DFT results

GGA-PBEsol gives ScZrN2 [P4/mmm] a resistivity of a square wire of width 8 nm at 300 K of 18.4 μΩ-cm.

strained cells' levels (r2SCAN, without spin-orbit coupling) predicts that orthorhombic Sr₂CaP₂ [Cmc2₁] has a CBM deformation potential E_def of 3.7 eV.

r²SCAN gives tetragonal LaNi₂Si₂ [P4/nmm] a volume of 16.1 Å³/atom.

r2SCANh predicts that monoclinic Ba(N₃)Cl [P2₁/m] has a calculated band gap of 5.28 eV.

HSE predicts that tetragonal ordered Mg₀.₂Hg₀.₈Te [I4̄] has a calculated band gap of 0.63 eV.

strained cells' stresses (r2SCAN+U) gives triclinic Lu₃CuO₆ [P1̄] a longitudinal elastic constant c_l (input to AMSET) of 268 GPa.

r2SCAN, with independent particles predicts that cubic Fe₃Si [Fm3̄m] has a film k at 193 nm of 1.74, a n (film, λ = 193 nm) of 2.11 and a film thickness required to reach an optical density of 3 at 193 nm of 60 nm.

HSE gives hexagonal SrSb [P6̄2m] a calculated band gap of 0.32 eV.

r²SCAN predicts that monoclinic Sc₅HfN₅ [C2/m] has an unscreened plasma frequency ω_p from the r²SCAN functional of 3.82 eV, a r2SCAN resistivity of a square wire of width 8 nm at 300 K of 34.3 μΩ-cm, an electrical resistivity due to phonon scattering at 77 K, calculated with Ziman's formula and the r2SCAN functional of 0.89 μΩ-cm, a Drude relaxation time at 300 K (r2SCAN) of 16.8 fs, a temperature coefficient of the phonon-limited resistivity at 300 K in r2SCAN of 0.499 % per K and a resistivity anisotropy ρ_max/ρ_min (r2SCAN) of 1.27.

r2SCAN+U predicts that tetragonal SrV₄O₉ [P4/n] (remark: without scattering by spins) has a r2SCAN+U phonon thermal conductivity in the a direction at 300 K from Boltzmann transport theory of 8.76 W m-1 K-1, a b-axis κ_L at 300 K from the phonon BTE with r2SCAN+U of 8.76 W m-1 K-1, a lattice thermal conductivity along the c axis at 300 K (BTE, r2SCAN+U) of 3.48 W m-1 K-1, a maximum directional κ_L at 300 K from the r2SCAN+U phonon Boltzmann transport equation of 8.76 W m-1 K-1 and a r2SCAN+U BTE mean phonon thermal conductivity at 300 K neglecting phonon-isotope scattering of 7.05 W m-1 K-1.

r²SCAN gives the (21-30) surface of Y3RuAl3Si2 [P-62m] a surface energy per unit area of 1.50 J/m2.

r²SCAN predicts that monoclinic Sc₅O₅N [Cm] has a shear modulus G of 111 GPa and an E of 272 GPa.

PBE0 predicts that orthorhombic CaNb₂O₄ [Pbcm] has a high-frequency dielectric constant ε_∞ of 7.58, a lowest zone-centre optical mode frequency of 47 1/cm and a highest Γ-point phonon frequency including LO–TO splitting of 737 1/cm.

r2SCAN+U gives monoclinic ZnNbO₃F [P2₁/m] a volume of 12.2 Å³/atom.

r2SCAN+U gives MgNiGe2O6 [R3] a bulk modulus B_0 of 202 GPa.

When Cu2CdSiS4 (Pmn21) is measured, the band gap is 2.52 eV (powder, UV/Vis/NIR diffuse reflectance). When Cu2CdSiS4 (wurtz-stannite, Pmn21) is measured, the band gap is 2.45 eV (300 K, indirect). HSE predicts that tetragonal Cu₂CdSiS₄ [I4̄2m] has a calculated min. direct gap of 2.31 eV and a calculated E_g (with SOC) of 2.29 eV.

r²SCAN predicts that Ag2HfTe3 [C2/m] has a theoretical density of 7.59 g/cm³, a formation energy ΔE_cp relative to the most competing phases of 20 meV per atom and an atomisation energy per atom of 3.68 eV per atom.

r²SCAN predicts that the (101̄) face of monoclinic HfZr₄N [C2/c] has a surface energy per unit area of 2.14 J/m2.

r²SCAN gives La2Ni4AlSi3 [P-4m2] a shear modulus G of 54 GPa and an E of 141 GPa.

r2SCAN+rVV10 predicts that orthorhombic AgBi₃ [Imm2] has a net magnetization of 0.00 μ_B/atom.

In the lab, CsCa(CO3)F (P-62m) shows a volume of 16.19 Å³/atom (293 K, diffraction). r²SCAN gives CsCa(CO3)F [P-62m] a volume of 16.2 Å³/atom.

DD-RSH-CAM with spin-orbit coupling gives NaSrLaF6 [P3] a calculated DD-RSH-CAM E_g(min. direct) − E_g(fundamental) of 0.00 eV.

r²SCAN gives orthorhombic ZnBeO₂ [Pna2₁] a κ_lat along the a axis at 300 K from the phonon Boltzmann equation in r2SCAN of 21.36 W m-1 K-1, a b-axis κ_l at T = 300 K obtained by solving the BTE with the r²SCAN functional of 23.94 W m-1 K-1, a lattice thermal conductivity along the c axis at 300 K (BTE, r2SCAN) of 24.92 W m-1 K-1, a r2SCAN BTE mean free path Λ_50 at 50% thermal conductivity accumulation at 300 K of 221.5 nm, an average lattice thermal conductivity κ_L at 300 K without isotope scattering (Boltzmann transport equation, r2SCAN) of 24.61 W m-1 K-1 and a four-phonon scattering rate of heat-carrying phonons normalized to their total rate at 300 K (Boltzmann equation, r2SCAN functional) of 3.9 %.

r²SCAN gives rhombohedral Mg₂Ni₃Zn [R3̄m] a formation energy per atom of -0.21 eV per atom.